Simulation summary

Calculations on Sn2Ge2SSe3 in Pm (at 3 GPa) with PBEsol0 yield a calculated smallest direct gap of 1.876 eV.

With GW (G₀W₀@PBE), we obtain for Mg3S2Se in P-3m1 (+2% biaxial strain in the (11-20) plane, other dimensions held) a calculated smallest direct gap of 3.866 eV.

Calculations on MgCd5S3Se3 in P3m1 (-1% biaxial strain in the (0001) plane) with PBE+D4 yield a calculated smallest direct gap of 0.794 eV.

With HSE06@PBE, we obtain for an ultrathin sheet of KBiCl4 a calculated smallest direct gap of 3.878 eV.

Calculations on KLaHf2O6 in Amm2 with HSE06@PBE yield a calculated smallest direct gap of 5.756 eV.

In experiments on BaSrTi2O6 (alloy, Pm-3m), the smallest direct gap is 3.96 eV (film, optical transmittance). Calculations on BST 50/50 (BaSrTi2O6) in P4/mmm with HSE06 yield a calculated smallest direct gap of 3.308 eV.

With HSE06@PBE, we obtain for an ultrathin sheet of Zn2NBr (-1% biaxial strain in its plane) a calculated smallest direct gap of 1.789 eV.

Calculations on BeZnSeTe in P3m1 (+1.5% biaxial strain in the (0001) plane, other dimensions held) with PBE0@PBE yield a calculated smallest direct gap of 2.669 eV.

As measured, WMoS2Se2 (alloy, P63/mmc) has an optical gap of 1.74 eV (nanostructure, UV-Vis absorbance). With r²SCAN+D3(BJ), we obtain for WMoS2Se2 in P3m1 (-1.5% biaxial strain in the (0001) plane) a calculated smallest direct gap of 1.661 eV.

With PBE0@PBE, we obtain for AuLi7O4 in R-3m (at 16 GPa) a calculated smallest direct gap of 5.553 eV.

Calculations on ordered Ge1.5Si1.5N4 in Pm with HSE06@PBE yield a calculated smallest direct gap of 4.512 eV.

With LDA, we obtain for copper diphosphide (CuP2) in P2_1/c a calculated smallest direct gap of 0.817 eV.